{"compound": "tetragonal CuTi₂Sb₃", "space_group": "P4̄m2", "method": "PET-OMAD-S (machine-learned potential)", "volume per atom [A^3/atom]": 19.2, "measured": "volume = 22.18 Å³/atom (diffraction)"}